{"compound": "LaYTa2O8", "space_group": "C2, #5", "method": "MACE-MPA-0+D3(BJ) (machine-learned potential)", "volume per atom [Å^3/atom]": 13.1}
{"compound": "ordered Cd0.8Hg0.2O", "space_group": "I4/m, #87", "method": "SevenNet-0 (machine-learned potential)", "volume per atom [Å^3/atom]": 14.0}
{"compound": "MgZnHg2SeTe3", "space_group": "Pmm2, #25", "method": "GAM", "volume per atom [Å^3/atom]": 34.4}
{"compound": "Ga3SiCN3", "space_group": "Pm, #6", "method": "PET-OMat-S (machine-learned potential)", "volume per atom [Å^3/atom]": 11.3}
{"compound": "TaSb", "space_group": "P213", "method": "HISS", "volume per atom [Å^3/atom]": 19.5}
{"compound": "LaFCl2", "space_group": "Cmcm", "method": "rVV10", "volume per atom [Å^3/atom]": 24.0}
{"compound": "NbCo2B2", "space_group": "Cmc21, #36", "method": "SevenNet-l3i5 (machine-learned potential)", "volume per atom [Å^3/atom]": 9.8}
{"compound": "Bi3CuSiSe7", "space_group": "P63, #173", "method": "MACE-MPA-0 (machine-learned potential)", "volume per atom [Å^3/atom]": 27.5}
{"compound": "Pb3SnTe3S", "space_group": "Cm, #8", "method": "PET-MAD-S 1.6 (machine-learned potential)", "volume per atom [Å^3/atom]": 32.9}
{"compound": "Sc6ZnSe5", "space_group": "C2/m", "method": "DFT-r2SCAN", "volume per atom [Å^3/atom]": 20.5}
{"compound": "Hf4RhPd", "space_group": "Cmmm, #65", "method": "DFT-PBEsol", "volume per atom [Å^3/atom]": 18.5}
{"compound": "Y2RhPd", "space_group": "I4/mmm, #139", "method": "PET-MAD-S 1.6 (machine-learned potential)", "volume per atom [Å^3/atom]": 20.7}
{"compound": "BaSrCdAs2", "space_group": "Cmc21, #36", "method": "r²SCAN+D4", "volume per atom [Å^3/atom]": 30.3}
{"compound": "Mo3As", "space_group": "Pm-3n, #223", "method": "rSCAN", "volume per atom [Å^3/atom]": 15.0}
{"compound": "LaPd3Ge", "space_group": "Imma, #74", "method": "SOGGA", "volume per atom [Å^3/atom]": 19.1}
{"compound": "fluorite-type BaF2", "method": "r²SCAN+D3(BJ)", "volume per atom [Å^3/atom]": 19.6, "lab value": "volume = 19.86 Å³/atom (diffraction)"}
{"compound": "YCoGa", "space_group": "P-62m, #189", "method": "DFT-r2SCAN", "volume per atom [Å^3/atom]": 17.3}
{"compound": "LaYPt2", "space_group": "Amm2, #38", "method": "DFT-r2SCAN", "volume per atom [Å^3/atom]": 23.7}
{"compound": "NaPSe3", "space_group": "C2/m, #12", "method": "DFT-HSE06", "volume per atom [Å^3/atom]": 27.4}
{"compound": "K2PbW2O8", "space_group": "R-3m, #166", "method": "DFT-PBEsol", "volume per atom [Å^3/atom]": 16.8}
{"compound": "PbVAsO6", "space_group": "P312, #149", "method": "SevenNet-0 (machine-learned potential)", "volume per atom [Å^3/atom]": 13.4}
{"compound": "Pd12Al3Cd", "space_group": "Im-3m", "method": "PET-OMat-S (machine-learned potential)", "volume per atom [Å^3/atom]": 15.2}
{"compound": "Mg4SeO3", "space_group": "Pm-3m, #221", "method": "DFT-r2SCAN", "volume per atom [Å^3/atom]": 12.5}
{"compound": "ScS", "space_group": "P63/mmc, #194", "method": "PET-OMat-S (machine-learned potential)", "volume per atom [Å^3/atom]": 18.2, "lab value": "ScS (Fm-3m): volume = 17.23 Å³/atom (diffraction)"}